PET-OMat-S (machine-learned potential) run on intermetallic TiHf2 (space group Cmmm) finished: atomic volume = 20.6 Å³/atom
PET-OMAD-S (machine-learned potential) run on intermetallic Pt3Al (space group Pm-3m) finished: atomic volume = 14.5 Å³/atom
HSE06 run on intermetallic ZrCoZnIn (space group F-43m) finished: atomic volume = 16.1 Å³/atom
PET-OMat-S (machine-learned potential) run on intermetallic Mo6RuAg (space group Pm-3) finished: atomic volume = 15.7 Å³/atom
PBEsol run on NiPt2B3 (nickel platinum boride) (space group C2/m) finished: atomic volume = 10.5 Å³/atom
SevenNet-0 (machine-learned potential) run on Cd2ZnSe3 (cadmium zinc selenide) (space group Cc) finished: atomic volume = 27.7 Å³/atom
LDA run on caesium tantalate (CsTaO3) (space group Pm-3m) finished: atomic volume = 13.4 Å³/atom
vdW-DF3-opt1 run on BaHgZn2Ga (space group Imm2), at 2 GPa finished: atomic volume = 22.1 Å³/atom
r2SCAN run on TiHfCu2Ge4 (space group P4mm) finished: atomic volume = 15.5 Å³/atom
r2SCAN+D4 run on GaSiO3 (space group P-31m) finished: atomic volume = 11.3 Å³/atom
rev-vdW-DF2 run on HfAgGe (hafnium silver germanide) (space group P-6m2) finished: atomic volume = 18.2 Å³/atom
r2SCAN+SOC run on ordered In0.25Ga0.5Al0.25Sb (space group I-4) finished: atomic volume = 30.5 Å³/atom
PET-OMat-S (machine-learned potential) run on AlBAsSb (space group Pmm2), uniaxially strained by +4.5% along [001] finished: atomic volume = 21.5 Å³/atom
r2SCAN run on ordered In0.5Al0.5GaS3 (space group Cm) finished: atomic volume = 20.4 Å³/atom
HSE06+D3(BJ) run on 1T-tantalum(IV) sulfide finished: atomic volume = 18.0 Å³/atom; vs measured: TaS2 (Fmm2): volume = 35.06 Å³/atom (diffraction)
r2SCAN+rVV10 run on Ni5SiP (space group P4/mmm) finished: atomic volume = 10.8 Å³/atom